DFT results

Crystal, Symmetry, System, Theory, Mean atomic volume [Å3/atom], expt.
LiBS₂, "R3m, #160", -, PBEsol, 15, -
RuNiCo2, P4/mmm, -, PET-OMat-S (machine-learned potential), 12, -
HgPtP, "P4/nmm, #129", at 1.5 GPa, MACE-MPA-0 (machine-learned potential), 18, -
Al₂NTe, "R3̄m, #166", -, PET-OMat-S (machine-learned potential), 16, -
D022 Mn3Ga, I4/mmm, -, PET-OMat-S (machine-learned potential), 12, -
Ag₂FBr, "P4/nmm, #129", -, PBE+D3, 20, -
InGa₅P₅As, "P3m1, #156", -1% uniaxial strain along [0001], PBE, 22, -
thortveitite-type Mg₂As₂O₇, "C2/m, #12", -, PBEsol, 12, volume = 11.77 Å³/atom (diffraction)
MgSnO2, P4mm, at 4 GPa, r2SCAN+D3(BJ), 15, -
RbLi₂Sb, "Fm3̄m, #225", -, SCAN, 25, -
Rb₂NaBiCl₆, "P4/mmm, #123", +1% biaxial strain in the (001) plane, PET-OMAD-S+D3(BJ) (machine-learned potential), 31, -
HfSn₃S₈, "Pmmm, #47", -, PBEsol, 22, -
KScZr₂O₆, "Amm2, #38", at 16 GPa, PBEsol, 13, -
Cs₂AgBiBr₆ double perovskite, -, -2.25% uniaxial strain along [111], PBEsol, 35, -
GaBAsSb, "P3m1, #156", -, LDA, 19, -
CdZnSeTe, "P3m1, #156", -, PBE, 29, -
Ba2TiSnO6, P4/mmm, +3% uniaxial strain along [100], rigid-ion Morse (force field), 14, -
PbMgS₂, "R3m, #160", -, vdW-DF-cx, 29, -
Ga₄Se₃S, "P3m1, #156", -, PBE+D3(BJ), 24, -
K2NiF4-type Sr₂HfO₄, -, +2% uniaxial strain along [100], LDA, 15, -
Ge₃Si, "Pmn2₁, #31", +1.5% uniaxial strain along [001], GFN1-xTB (tight binding), 24, -
LuAgSe2, P212121, -, PBEsol, 23, -
GdCo3B2, P6/mmm, -, PET-OMat-S (machine-learned potential), 11, volume = 11.15 Å³/atom (diffraction)
PdNiSi₂, "P2₁/m, #11", -, PBE, 14, -